DFT results

compound	space group	functional	remark	result	experiment
ordered Zr0.5Ti0.5O2	Pmc2_1	MACE-MPA-0+D3(BJ) (machine-learned potential)	-	G_Hill 22.84 GPa; Young's modulus E in the Hill approximation 58.27 GPa	Zr0.5Ti0.5O2 (alloy, Pbcn): Young's modulus 161 GPa (impulse excitation on ceramics of several porosities)
Ga3Al3As4P2	P1	GFN1-xTB (tight binding)	-	G_Hill 32.16 GPa; Young's modulus E in the Hill approximation 82.66 GPa; highest Gamma-point phonon wavenumber of the calculated cell 397.4 cm⁻¹; formation energy referenced to the Cm phases of GaAlAs2 and GaAlP2 -22.11 meV atom⁻¹; isotropic Poisson ratio (VRH) 0.285; HV (empirical estimate) 4.856 GPa	-
ZrNb3Si2C6	P3m1	PET-OMat-S (machine-learned potential)	-	G_Hill 51.95 GPa; Young's modulus E in the Hill approximation 141.9 GPa; single-crystal elastic constant C11 272.0 GPa; single-crystal elastic constant C12 114.9 GPa; single-crystal elastic constant C13 117.4 GPa; single-crystal elastic constant C33 348.7 GPa	-
Co4Pt3Cu5	Pmm2	EAM (force field)	-	G_Hill 48.59 GPa; Young's modulus E in the Hill approximation 132.5 GPa; highest Gamma-point phonon wavenumber of the calculated cell 282.8 cm⁻¹; isotropic Poisson ratio (VRH) 0.363; speed of sound (longitudinal, polycrystalline) 4.160 km/s; speed of sound (shear waves, polycrystal) 1.926 km/s	-
In3Ga3PAs5	P3m1	DFT-PBE	doubtful	G_Hill 27.29 GPa; Young's modulus E in the Hill approximation 70.20 GPa; single-crystal elastic constant C11 89.63 GPa; single-crystal elastic constant C12 44.99 GPa; single-crystal elastic constant C13 25.74 GPa; single-crystal elastic constant C33 120.7 GPa	-
BiSbSeSTe	P2/m	PET-MAD-S 1.6+D3(BJ) (machine-learned potential)	-	G_Hill 18.16 GPa; Young's modulus E in the Hill approximation 46.31 GPa; highest Gamma-point phonon wavenumber of the calculated cell 239.9 cm⁻¹; formation energy referenced to the P2/m phases of BiSbSe2Te and BiSbS2Te -1.099 meV atom⁻¹; isotropic Poisson ratio (VRH) 0.276	-
Si7GeC3Sn3	Cm	PET-MAD-S 1.6 (machine-learned potential)	-	G_Hill 50.46 GPa; Young's modulus E in the Hill approximation 127.1 GPa; highest Gamma-point phonon wavenumber of the calculated cell 792.4 cm⁻¹; isotropic Poisson ratio (VRH) 0.259; speed of sound (longitudinal, polycrystalline) 5.984 km/s; speed of sound (shear waves, polycrystal) 3.411 km/s	-
MgIn2SnN4	Pm	DFT-PBEsol	-	G_Hill 55.79 GPa; Young's modulus E in the Hill approximation 146.4 GPa; highest Gamma-point phonon wavenumber of the calculated cell 630.2 cm⁻¹	-
TiMoGe2Si2	C2	PET-OMAD-S (machine-learned potential)	-	G_Hill 104.7 GPa; Young's modulus E in the Hill approximation 255.7 GPa; isotropic Poisson ratio (VRH) 0.221; speed of sound (longitudinal, polycrystalline) 6.617 km/s; speed of sound (shear waves, polycrystal) 3.958 km/s; θD from elastic constants 537.2 K	-
ordered Cd0.75Hg0.25Se0.75S0.25	Pm	Stillinger-Weber (force field)	-	G_Hill 29.84 GPa; Young's modulus E in the Hill approximation 75.78 GPa; highest Gamma-point phonon wavenumber of the calculated cell 353.3 cm⁻¹; formation energy referenced to the Pm phases of Cd3HgSe4 and Cd3HgS4 6.166 meV atom⁻¹	-
Ni2TiSnO6	R3	MACE-MPA-0 (machine-learned potential)	-	G_Hill 79.41 GPa; Young's modulus E in the Hill approximation 206.5 GPa; single-crystal elastic constant C11 293.9 GPa; single-crystal elastic constant C12 137.8 GPa; single-crystal elastic constant C13 109.5 GPa; single-crystal elastic constant C33 259.2 GPa	-
CsPbBrCl2 perovskite	P4/mmm	MACE-MPA-0 (machine-learned potential)	-	G_Hill 9.07 GPa; Young's modulus E in the Hill approximation 23.78 GPa; highest Gamma-point phonon wavenumber of the calculated cell 101.2 cm⁻¹; isotropic Poisson ratio (VRH) 0.311; speed of sound (longitudinal, polycrystalline) 2.844 km/s; speed of sound (shear waves, polycrystal) 1.489 km/s	-
CsRbZrF6	P3m1	PET-MAD-S 1.6 (machine-learned potential)	-	G_Hill 13.40 GPa; Young's modulus E in the Hill approximation 34.59 GPa; highest Gamma-point phonon wavenumber of the calculated cell 561.1 cm⁻¹; formation energy referenced to the P-3m1 phases of Cs2ZrF6 and Rb2ZrF6 6.797 meV atom⁻¹; isotropic Poisson ratio (VRH) 0.291; speed of sound (longitudinal, polycrystalline) 3.276 km/s	-
InAl5N6	Cm	DFT-PBEsol	-	G_Hill 102.7 GPa; Young's modulus E in the Hill approximation 260.6 GPa	-
Ag4GeCS6	Cm	SevenNet-0 (machine-learned potential)	-	G_Hill 3.64 GPa; Young's modulus E in the Hill approximation 9.84 GPa; highest Gamma-point phonon wavenumber of the calculated cell 826.3 cm⁻¹; isotropic Poisson ratio (VRH) 0.351; speed of sound (longitudinal, polycrystalline) 1.976 km/s; speed of sound (shear waves, polycrystal) 0.947 km/s	-
CsKMnH6	F-43m	DFT-PBEsol	-	G_Hill 5.94 GPa; Young's modulus E in the Hill approximation 15.68 GPa; single-crystal elastic constant C11 23.70 GPa; single-crystal elastic constant C12 9.96 GPa; single-crystal elastic constant C44 5.38 GPa; largest on-site spin moment 2.997 μB	-